Simulation summary

According to PBE, FeGa2F9 [P-3m1, no. 164] has a magnetic moment of 0.42 μB/atom.

At the PBEsol level, a (001) slab of PdSn4 [Ccce, no. 68] (9.6 Å thick) shows a mean distance to the nearest neighbour of 2.691 Å, a distance between the film's outermost nuclei of 8.549 Å and a shortest distance between two atoms of 2.658 Å.

At the r2SCAN level, a niobium substitutional on iridium (NbIr) (site 1 of 2) in RuIr3O8 [Cmmm, no. 65] (on 1 of 6 sublattice sites) shows a substitution energy of -5.91 eV.

According to PBE, γ-molybdenum monocarbide [P-6m2, no. 187] has a lattice constant a of 2.913 Å and a lattice constant c of 2.824 Å. When it is measured, a = 2.9, c = 2.82 Å (γ, WC type, phase in sintered diamond-Mo composite, X-ray diffraction).

At the PBE level, the (10-10) surface of wurtzite GaN [P63mc] (8.3 Å film) shows an ionization potential of 5.71 eV. As measured, GaN (P63mc) has an ionisation energy of 7.5 eV (p-type; sum of electron affinity and band gap).

At the PBE level, hexagonal WO3 [P6/mmm] shows a lattice constant a of 7.442 Å, a lattice constant c of 3.826 Å, a density of 6.293 g/cm³, a mean distance to the nearest neighbour of 1.914 Å and a mean distance from W to its 6 nearest neighbours of 1.915 Å. As measured, WO3 (P6/mmm) has a = 7.298, c = 3.899 Å (diffraction). As measured, WO3 (P21/c) has a density of 7.16 g/cm³ (crystalline, approximate).

According to rSCAN, a (111) slab of fcc palladium (11.4 Å thick) (remark: doubtful: it includes the strain energy of another functional's geometry) has a surface energy of 1.54 J/m2. Experiment gives Pd (fcc, Fm-3m) a mean surface energy of 2.1 J/m².

According to PBEsol, FeCoNi [I4mm, no. 107] has a density of states within about 0.2 eV of the Fermi level of 1.140 states/eV per atom, a mean Fermi velocity of 2.621 10⁵ m/s, a spin polarisation near the Fermi level of -65.26 % and a largest spin moment on one atom of 2.471 μB.

At the PBEsol level, a (001) slab of TiWAl [Fmm2, no. 42] (20.9 Å thick) shows a density of states within about 0.2 eV of the Fermi level of 1.013 states/eV per atom.

At the rev-vdW-DF2 level, a sheet of MnPtS4 [P2/m] (1 layer) shows a magnetic moment of 0.50 μB/atom.

At the r2SCAN level, a neutral titanium antisite on the tantalum site (TiTa) (site 2 of 2) in Ta3TiC4 [Cmmm, no. 65] (simulation box of 32 atoms) shows a mean outward shift of the defect site's first shell of neighbours of -0.013 Å and a largest shift of a host atom of 0.024 Å.

At the PBEsol level, thortveitite-type zinc pyrovanadate shows a formation energy of -2.08 eV/atom.

At the PBE level, Zr3NbB8 [P6/mmm, no. 191] shows a transverse speed of sound in a polycrystal of 5.950 km/s and an elastic Debye temperature of 903.5 K.

According to r2SCAN, a (10-10) slab of MoAl5 [P6322, no. 182] (12.7 Å thick) has a work function of 4.10 eV.

At the LDA level, a neutral yttrium vacancy (VY) in D019 yttrium trialuminide (simulation box of 24 atoms) shows a density of states within about 0.4 eV of the Fermi level of 0.430 states/eV per atom.

According to PBE, a (11-20) slab of Ga2NAs [P3m1, no. 156] (3.6 Å thick) has an electron affinity of 3.26 eV.

According to PBE, In2Ga2AlAs5 [Cm] has a lattice constant a of 7.251 Å, a lattice constant b of 4.186 Å and a lattice constant c of 17.31 Å.

At the PBEsol level, In2AlAs2Sb [P3m1, no. 156] shows a bulk modulus of 55 GPa.

At the PBEsol level, a copper substitutional on nickel (CuNi) in NiAs-type nickel(II) telluride [P63/mmc, no. 194] (+0.5% biaxial strain in the (0001) plane, 1/16 doping) shows a substitution energy of 0.42 eV.

According to PBEsol, a (11-20) slab of dibarium nitride [R-3m, no. 166] (7.9 Å thick) (remark: doubtful) has a density of states within about 0.2 eV of the Fermi level of 0.388 states/eV per atom.

According to LAK, a (010) slab of monoclinic hafnia (7.7 Å thick) (remark: doubtful: it includes the strain energy of another functional's geometry) has a surface energy of 2.93 J/m2.

At the LDA level, an iodine substitutional on sulfur (IS) (next to 3 Zr) in ordered Hf0.5Zr0.5S2 [P-3m1, no. 164] (on 1 of 16 sublattice sites) (remark: doubtful: it includes the strain energy of another functional's geometry) shows a substitution energy of 0.38 eV.

At the PBE level, Li2CdSiGe2 [R3m, no. 160] shows a density of states within about 0.4 eV of the Fermi level of 0.226 states/eV per atom.

At the LAK level, a neutral titanium vacancy (VTi) in TiAl2 [Cmmm, no. 65] (simulation box of 36 atoms) shows a density of states within about 0.4 eV of the Fermi level of 0.457 states/eV per atom.

At the PET-OMat-S (machine-learned potential) level, Rh2CoNiTi2Al2 [Cmmm, no. 65] shows a volume of 13.6 Å³/atom.

According to BLYP, MgCd4ZnSeS5 [Pm, no. 6] has a hole mass (harmonic mean over directions) of 0.408 m_e.

According to r2SCAN, a neutral Th interstitial in Th3Al2 [P4/mbm] (30-atom cell) has a density of states within about 0.4 eV of the Fermi level of 0.965 states/eV per atom.

According to PBE, a (010) slab of TiNbAl4 [Amm2, no. 38] (3.9 Å thick) has a theoretical band gap of 0.00 eV.

According to PBE+SOC, a thin film exposing the (110) face of cesium (ca. 8 Å thick, outermost cesium exchanged for rubidium) has a work function of 0.84 eV.

At the PET-OMat-S (machine-learned potential) level, an aluminum substitutional on gallium (AlGa) in ordered In0.5Ga0.5As0.5Sb0.5 [Pmm2, no. 25] (on 1 of 8 sublattice sites) shows a substitution energy of -0.15 eV.

According to PBEsol, a neutral ruthenium vacancy (VRu) in B2 ruthenium aluminide [Pm-3m, no. 221] (32-site supercell, μ_Al at the Al-rich limit) has a formation energy of 0.48 eV.

At the SevenNet-l3i5 (machine-learned potential) level, the (100) surface of AgCuNiSn [Pmn21] (4.3 Å film) shows a surface energy of 0.95 J/m2.